trigonal rubidium hexachloroplumbate (P-3m1, No. 164) by r2SCAN+rVV10 -> volume 28.7 Å³ per atom; vs experiment: Rb2PbCl6 (Fm-3m): volume 29.46 Å³/atom (diffraction)
monoclinic NbLa$_2$KO$_6$ (C2/m, No. 12), under biaxial strain of -2% in the (001) plane by HSEsol -> calculated smallest direct gap 5.178 eV, energy relative to the unstrained cell 8.680 meV/atom, mean in-plane stress, positive in tension -4.653 GPa